Simulation summary

r2SCAN+U gives Sr2YCu2FeO7 [#46] a hull distance of 7 meV per atom and a calculated density of 5.51 g/cm^3.

r2SCAN+rVV10 gives C11H7Co2N3O7 [#2] a ΔEf of -0.51 eV per atom.

DFT (r2SCAN) gives Sr2PdGa7 [#115] (remark: metallic, and in good metals electrons carry most of the heat) a K/G of 2.77, a longitudinal speed of sound of 3.88 km s⁻¹, a shear-wave speed cs of 1.91 km s⁻¹, a mean sound velocity vm of 2.15 km s⁻¹, a θD of 234 K and an amorphous limit of the lattice thermal conductivity of 0.57 W m-1 K-1.

DFT (r2SCAN) gives Cu8Zn2Al [#12] a shear modulus μ of 48.6 GPa, a tensile modulus of 131 GPa, a Poisson's ratio of 0.35, a calculated density of 8.36 g/cm^3, a bulk modulus (K) of 148 GPa and a Ranganathan–Ostoja-Starzewski anisotropy index of 4.0.

DFT (r2SCAN) predicts that Ce6PuCoTl2 [Fm-3m] has a D(EF) of 1.25 per eV per atom.

DFT (r2SCAN) gives Co2Ge [#62] a cell volume per atom of 11.3 Å³ per atom.

DFT (r2SCAN) gives FrAuSn2 [#63] an average Bader charge of Fr of 0.70 e, an average Bader charge of Au of -0.97 e and an average Bader charge of Sn of 0.13 e.

DFT (r2SCAN) predicts that Hf4Nb2Al3C3 [C2/c] has a C 2p orbital occupancy per atom of 3.2 and a C 2p-band center vs. EF (occupied states) of -3.85 eV.

hybrid DFT (HSE06) gives HgCdTe2 [Pnma] a calculated Eg^dir of 1.18 eV, a calculated band gap in the presence of spin-orbit coupling of 1.03 eV and a calculated smallest same-k valence-to-conduction gap with SOC of 1.03 eV.

DFT (r2SCAN) gives Ca2Cu3AgAs4 [#115] a stiffness matrix element C11 of 111 GPa, a stiffness matrix element C12 of 71.3 GPa, a stiffness matrix element C13 of 65.0 GPa, a stiffness matrix element C33 of 134 GPa, a stiffness matrix element C44 of 35.4 GPa and a stiffness matrix element C66 of 24.8 GPa.

r2SCAN+rVV10 predicts that Rb3CuHg2Cl9 [#164] has a cell volume per atom of 26.5 Å³ per atom.

r2SCAN+rVV10 predicts that C22H18N4O2S2 [#2] has a me* at 20° from [1−10] of 0.96 m₀ and a [110]-direction electron mass of 6.0 m₀.

r2SCAN+rVV10 gives Au2SnTe3 [#164] a real part of the dielectric function at 633 nm of -21 and an imaginary part of the dielectric constant at a wavelength of 633 nm of 22.

r2SCAN+rVV10 predicts that C8H30N4O12P4 [P-1] has a C 2p orbital occupancy per atom of 3.1, a centre of gravity of the occupied C 2p states with respect to the top of the valence band of -4.10 eV, a H 1s orbital occupancy per atom of 0.6, a centre of gravity of the occupied H 1s states with respect to the top of the valence band of -5.58 eV, a P 3p orbital occupancy per atom of 1.4 and a centre of gravity of the occupied P 3p states with respect to the top of the valence band of -5.15 eV.

DFT (r2SCAN) predicts that ZrMo2Mn9 [#8] has a fractional change in magnetic moment per fractional change in volume of 1.77 and a bulk modulus (K) of 95.1 GPa.

DFT (r2SCAN) predicts that Sr2Pt4AgSn3 [#115] has a resistivity–mean free path product along the worst axis of 26.0 ×10⁻¹⁶ Ω m².

DFT (r2SCAN) gives Y2AuAl [#38] a volume-specific absorption cross-section σ_abs/V of a small sphere in H₂O (400–700 nm) of 29 μm²/μm³ and a volume-specific absorption cross-section σ_abs/V of a small sphere in H₂O (700–1350 nm) of 5.7 μm²/μm³.

r2SCAN+rVV10 gives AuBiSb [#5] a width of the energy range where the principal components of Re ε differ in sign of 0.02 eV and a mean interband ε″ (800–2500 nm) of 34.

DFT (r2SCAN) predicts that La4YMg5 [#123] has a D(EF) of 1.00 per eV per atom.

hybrid DFT (HSE06) gives MnGeO3 ilmenite a magnitude of the largest Mn magnetic moment within atomic spheres of 4.17 μB. Experiment gives MnGeO3 (R-3) an ordered moment of 4.6 μB (for Mn, at 4.2 K, by neutron diffraction, on a powder).

DFT (r2SCAN) gives La2Ni4Ge3P [#115] a La 5d PDOS at EF (states/eV/La atom) of 0.67, a La 4f PDOS at EF (states/eV/La atom) of 0.090, a Ni 3d PDOS at EF (states/eV/Ni atom) of 0.62, a Ge 4s PDOS at EF (states/eV/Ge atom) of 0.045, a Ge 4p PDOS at EF (states/eV/Ge atom) of 0.40 and a P 3p PDOS at EF (states/eV/P atom) of 0.23.

DFT (r2SCAN) gives LuSc2N3 [P-3m1] an electron effective mass of 0.22 m₀.

r2SCAN+U predicts that Sr2Mn(BO3)2 [#166] has a mean atomic spin moment of manganese including its induced spin density of 5 μB.

DFT (r2SCAN) gives Hf3Rh4Zn [#166] a NN Hf–Rh separation of 2.70 angstrom and a NN Rh–Zn separation of 2.79 angstrom.